DFT results

Q: What does HSE06 hybrid DFT give for CdNi4Mn7F24 in P312, #149?
A: The E_form is -2.69 eV/atom.

Q: What does r2SCAN+rVV10 give for KBaBiCl6 in P-31c, #163?
A: The E_form is -2.02 eV/atom.

Task: estimate the r2SCAN meta-GGA result for V3O2 in P4/nmm.
Answer: E_form -1.77 eV/atom

Q: What does r2SCAN meta-GGA give for CuScS2 in P1, #1?
A: The E_form is -1.47 eV/atom.

Task: estimate the r2SCAN meta-GGA result for sodium zirconate in C2/m, #12.
Answer: E_form -2.81 eV/atom
Experimentally, Na2ZrO3 (C2/c) has a formation enthalpy of -1686 kJ/mol (powder, 298.15 K, hydrofluoric-acid solution calorimetry).

Q: What does HSE06 hybrid DFT give for K4PtAu2 in R-3m, #166?
A: The E_form is -0.09 eV/atom.

Q: What does r2SCAN meta-GGA give for ordered In0.75Ga0.25S in P-6m2, #187?
A: The E_form is -0.70 eV/atom.

Task: estimate the r2SCANh result for α-gallium germanium telluride.
Answer: E_form -0.32 eV/atom